First-principles data

Mg3NSb (Pm-3m), at 10 GPa | HSE06 | calculated band gap 1.55 eV; vs observed: Mg3NSb (Pm-3m): smallest direct gap 1.3 eV (film, 295 K, optical absorption onset)
BeC2 (P42/mnm) | GLLB-SC | calculated band gap 2.75 eV
ordered Ba0.125Sr0.875Ge2 (Pm), cell parameters taken from BaSr7Si16 | PBEsol | calculated band gap 0.15 eV
NaGaS2 (P-3m1) | RS-DDH | calculated band gap 2.69 eV
ordered Ta0.5Nb0.5TiC (P3m1), cell parameters taken from TaNbMo2C2 | HSEsol | calculated band gap 0.00 eV
magnesium germanium nitride (MgGeN2) (R-3m), (10-10)-plane biaxial strain: +1.5% | r²SCAN | calculated band gap 2.77 eV; vs observed: MgGeN2 (Pna21): band gap 4.28 eV (film, optical transmittance)
rhodium monoboride (RhB) (Immm) | HISS | calculated band gap 0.00 eV
BaMgGe (P4/nmm) | HSE06 | calculated band gap 0.00 eV
Ag2ZnSiS2Se2 (Fmm2) | r2SCAN-L | calculated band gap 0.77 eV
ordered AuGa0.5Al0.5Se2 (I-42m) | vdW-DF-cx | calculated band gap 0.00 eV
ordered NaBeAs0.75P0.25 (I4mm) | AM05 | calculated band gap 1.33 eV
HgTeSe2 (C2/m) | HSE06+D3 | calculated band gap 1.01 eV
In5AlAs2Sb4 (P3m1), (0001)-plane biaxial strain: -1% | B3PW91 | calculated band gap 0.43 eV
Hf2Sn (Cmmm), (100) biaxial strain, ε∥ = +2%, ε⊥ = 0 | PBEsol | calculated band gap 0.00 eV
ordered Mg0.5Cd0.5Se0.5S0.5 (I4_1md) | r²SCAN | calculated band gap 1.06 eV
Ti2TaSn (Fm-3m) | r²SCAN | calculated band gap 0.00 eV
BaAg2SnS2Se2 (C2), (001)-plane biaxial strain: -1% | DD-PBE0 | calculated band gap 1.18 eV
HfSiS4 (I4_1/amd) | HSE06 | calculated band gap 2.65 eV
ordered In0.4Al0.6As0.6P0.4 (R3m), at 3 GPa | AM05 | calculated band gap 1.48 eV
WTi5N3 (P3m1) | r2SCAN+SOC | calculated band gap 0.00 eV
HfRePtSe6 (P3m1), on the lattice of HfZrPtSe6 | r²SCAN | calculated band gap 0.00 eV
Lu2Sn2O7 (Fd-3m) | r2SCAN+D3(BJ)-ATM | calculated band gap 3.50 eV
Sc4AsS4 (I4/m) | HSE06 | calculated band gap 0.00 eV
Ti3Pd5 (P4/mmm), (110)-plane biaxial strain: +0.8% | HSE12s | calculated band gap 0.00 eV
ZnCd2 (Fm-3m) | AM05 | calculated band gap 0.00 eV
double perovskite Ba2ScNbO6 | rev-vdW-DF2 | calculated band gap 2.81 eV
cadmium selenide (CdSe) (Fm-3m), (001)-plane biaxial strain: +2% | HSE06 (remark: doubtful) | calculated band gap 0.45 eV; vs observed: unstrained CdSe (P63mc): band gap 1.74 eV (300 K)
Ta5Cr (P-3m1) | LDA | calculated band gap 0.00 eV
HfFe5 (F-43m), at 5 GPa | HISS | calculated band gap 0.00 eV
NaPtPS4 (I4/mcm), at 1.5 GPa | B1WC | calculated band gap 2.44 eV
FeSb2 (I4/mcm), on the lattice of FeBi2 | HISS | calculated band gap 0.00 eV; vs observed: unstrained FeSb2 (Pnnm): band gap 0.03 eV (single crystal, thermally activated resistivity)
B3P2Sb (P3m1) | evGW@r2SCAN | calculated band gap 0.63 eV